First-principles data

Task: estimate the optB88-vdW result for a neutral native Zn interstitial (Zn_i) in tetragonal Ga3Zn4AgSr2 in P-4m2, tetragonal (periodic cell with 30 atoms).
Answer: density of states N(E) averaged over approximately E_F ± 0.4 eV 0.413 states/eV per atom

Q: What does r2SCAN+SOC give for a (11-20) slab of hexagonal GaAuZr in P-6m2, hexagonal (6.5 Å slab)?
A: The work function φ is 4.50 eV.

Q: What does DFT (LDA) give for orthorhombic PtCaAs in Pmc21, orthorhombic?
A: The calculated energy gap is 0.00 eV.
Measurements on PtCaAs (I41md) find a band gap of 0 eV (a metal, no gap).

Q: What does SevenNet-0 (machine-learned potential) give for a Ge substitutional on O (Ge_O) (4-fold site) in orthorhombic Ga2Ca2O5 in Ima2, orthorhombic (sublattice concentration 1/20)?
A: The substitutional energy is 7.31 eV.

Task: estimate the SevenNet-0 (machine-learned potential) result for Mg2YAg in Imm2.
Answer: compression modulus 48 GPa

Task: estimate the DFT-PBEsol result for monoclinic BiPt8PdSc2 in Cm, monoclinic (pair in the close arrangement).
Answer: density of states N(E) averaged over approximately E_F ± 0.4 eV 0.505 states/eV per atom and binding energy E_b of the defect pair (negative for attraction) -0.273 eV

Q: What does DFT-r2SCAN give for a (101) slab of tetragonal ZnPd3Mg2 in P4/mmm, tetragonal (11.4 Å slab)?
A: The calculated energy gap is 0.00 eV.

Q: What does r2SCAN+rVV10 give for trigonal NiBaO2 in P3121, trigonal?
A: The average volume per atom is 16.2 A^3/atom.
Measurements on NiBaO2 (Cmcm) find a volume of 15.66 Å³/atom (diffraction).